Calculated properties

Ba3Lu2O6 (space group I4/mmm) by hybrid DFT (HSE06) → theoretical smallest direct gap 3.89 eV, bandgap calculated with spin–orbit coupling (SOC) 3.89 eV, crystal density 7.18 g/cm³, E_compound − E_competing phases 21 meV/atom
LaScTeO6 (space group P-31c) by DFT (r2SCAN) → LTC in the direction of easiest heat flow at 300 K from the phonon Boltzmann equation at the r2SCAN level 6.16 W/mK
HfNbC2 (space group R-3m) by DFT (r2SCAN) → majority-minus-minority spin polarisation of the current 0.00 %, minimum plasma frequency over all directions 5.75 eV, ħω_p (largest principal component) 6.02 eV, ρλ 10.6 10⁻¹⁶ Ω m², product of bulk resistivity and mean free path along the most favourable axis 9.8 10⁻¹⁶ Ω m², resistivity–mean free path product along the least favorable axis 11.0 10⁻¹⁶ Ω m²
intermetallic LiSc4Ni3 (space group I4/mmm) by DFT (r2SCAN) → shear elastic modulus 40 GPa, Young's modulus (Y) 104 GPa
tetradymite (Bi2Te2S) (space group R-3m), temperature: 600, bands: hse06, doping: 20 by r2SCAN's bands fitted to HSE06's (with spin-orbit coupling) → signed HSE06+SOC energy gap of the underlying bands (negative = overlap) 0.11 eV
intermetallic Fe5Ir (space group Cmmm) by DFT (r2SCAN) → heat of formation -0.12 eV atom⁻¹
calcium ruthenium oxide (Ca4RuO6) (space group R-3c) by hybrid DFT (HSE06) → theoretical Eg 1.92 eV
intermetallic LaScPt (space group P4/nmm) by DFT (r2SCAN) → theoretical Eg 0.00 eV
yttrium mercury oxide (Y2HgO4) (space group P-3m1), temperature: 300 by hybrid DFT (HSE06) → highest principal lattice thermal conductivity at 300 K from the Peierls–Boltzmann equation with the HSE06 hybrid functional 6.00 W/mK, mean phonon thermal conductivity κph at 300 K for isotopically pure material (Boltzmann transport, HSE06) 5.78 W/mK, Γ_4ph/Γ_total of heat-carrying modes (300 K, BTE, HSE06) 6.6 %, mean free path above which phonons carry half of the heat at 300 K (Boltzmann transport, HSE06) 46.6 nm, κph(300 K) along a from HSE06 Boltzmann transport calculations 5.64 W/mK, lattice thermal conductivity along the b axis at 300 K from the Boltzmann transport equation with HSE06 5.64 W/mK
barium monogermanide (BaGe) (space group Cmcm) by DFT (r2SCAN) → middle principal plasma frequency normalised by the highest 0.69, solar-weighted absorptance of a planar surface 60 %, T_vis (daylight, 10 nm thick film) 32.7 %, plasmonic quality factor −ε1/ε2 at 555 nm 0.00, optical reflectance for 555 nm light 40 %, variation of reflectance R with polarisation at 555 nm 18 points
copper vanadium oxide (Cu2VO5) (space group P2_1/c) by r2SCAN+U → V/N 12.8 Å³/atom
silver tantalum oxide (Ag2Ta4O11) (space group R-3c) by MPB, on r2SCAN with the gap of HSE06 → shortest wavelength with anomalous dispersion in a waveguide 637 nm
CaFe2O4-type strontium yttrate by DFT (r2SCAN) → shear elastic modulus 68 GPa, Young's modulus (Y) 173 GPa; vs measured: shear modulus = 64 GPa (polycrystal, 99% dense, ultrasonic pulse-echo), Young's modulus = 162 GPa (CaFe2O4 type, orthorhombic, ceramic, 298 K, about 99% dense, ultrasonic pulse-echo)
lanthanum vanadium oxide (LaV3O9) (space group P2_1/m), element: O, site: O5 by BSE on r2SCAN → E_CBM − E_peak for the first O K-edge XANES peak (BSE) 2.8 eV, O K-edge XLD 4.89 Mb
intermetallic BaPdIn6 (space group P4/mmm) by linear response in r2SCAN → electron-phonon coupling constant λ 0.38
intermetallic MgZr2Ga2 (space group P4/mbm), (201) surface by DFT (r2SCAN) → surface energy 1.70 J m-2
SiSe (space group Cmcm) by r2SCAN+D4 → crystal density 3.59 g/cm³, E_compound − E_competing phases 49 meV/atom
ordered CdSnSb1.5P0.5 (space group C2) by Boltzmann equation in the hybrid HSE06 → κC/(κP + κC) at 300 K (phonon BTE, HSE06) 1.09 %, mean frequency-normalised phonon linewidth at 300 K from HSE06 Boltzmann transport 1.35 %
Tl2CdGeTe4 (space group I-42m) by r2SCAN+rVV10 → heat of formation -0.33 eV atom⁻¹
zirconium nickel carbide (Zr3NiC) (space group Cmcm), (001) surface, without spin polarization by DFT (r2SCAN) → surface energy 2.12 J m-2
Ca3Al2O6 (space group R-3) by PBE0 → theoretical smallest direct gap 5.72 eV, crystal density 2.97 g/cm³, E_compound − E_competing phases 69 meV/atom; vs measured: Ca3Al2O6 (Pa-3): density = 3.04 g/cm³ (293 K)
CuAl2-type iron distannide by DFT (r2SCAN) → crystal density 8.45 g/cm³, E_compound − E_competing phases 124 meV/atom, E_coh per atom 3.60 eV atom⁻¹, N(EF) 0.18 per eV per atom
bismuth scandium oxide (BiScO4) (space group P2/c) by HSEsol → theoretical smallest direct gap 2.92 eV, crystal density 7.21 g/cm³, E_compound − E_competing phases 32 meV/atom
Ag2In2TeS3 (space group C2) by DFT (r2SCAN) → bulk modulus B 52 GPa